β-iron monoboride was studied in DFT (r2SCAN), where its volume equals 8.1 Å3/atom. As measured, it has a volume of 8.23 Å³/atom (300 K, diffraction).